Computed values

r2SCAN+SOC gives Nb₃Hg₂ in I4/mmm, tetragonal a calculated energy gap of 0.00 eV.

r²SCAN predicts that the (100) surface of CrB-type vanadium monoboride (4.5 Å film) has a calculated energy gap of 0.00 eV. In the lab, bulk VB (Cmcm) shows a band gap of 0 eV (metallic, no gap).

HSE06 predicts that Ta2RuRhGaAl in Amm2 has a calculated energy gap of 0.00 eV.

r²SCAN predicts that the (100) surface of beta-platinum(IV) oxide (11.2 Å film) has a calculated energy gap of 0.00 eV. In experiments on PtO2 (P-3m1), the band gap is 1.3 eV (film, optical).

HSE06 predicts that Sr₂ZnNAs in P2₁/m, monoclinic has a calculated energy gap of 1.53 eV.

DD-RSH-CAM gives Na₂HgSnSe₄ in I4̄2m, tetragonal a calculated energy gap of 2.31 eV.

vdW-DF-cx gives Ta5NbIn2 in I4/mmm a calculated energy gap of 0.00 eV.

HSE06 gives a (001) film of TaRh (about 11 Å thick ({0001} on the underlying hexagonal axes), with Ir for the outermost Rh) a calculated energy gap of 0.00 eV.

HSE06 gives Cr4AuGaC2 in P-6m2 a calculated energy gap of 0.00 eV.

N12 predicts that the (101̄0) surface of Hf₂IrAl₃ in P6₃/mmc, hexagonal (4.5 Å film) has a calculated energy gap of 0.00 eV.

HISS predicts that TiGeN2O in Cc has a calculated energy gap of 4.63 eV.

HSE06 predicts that the (010) surface of Ta5Mo3 in C2/m (4.8 Å film) has a calculated energy gap of 0.00 eV.

HSE12s+SOC gives the (112̄0) surface of FrKCl₂ in R3̄m, rhombohedral (4.7 Å film) a calculated energy gap of 5.59 eV.

HSEsol predicts that the (110) surface of Ti₃Ru₂Cu in P4/mmm, tetragonal (8.6 Å film) has a calculated energy gap of 0.00 eV.

r²SCAN predicts that the (110) surface of TiSnS₄ in Imma, orthorhombic (7.5 Å film) has a calculated energy gap of 0.88 eV.

HSE06 gives the (11-20) surface of BaVRuO6 in P312 (7.7 Å film) (remark: not the ground state) a calculated energy gap of 2.09 eV.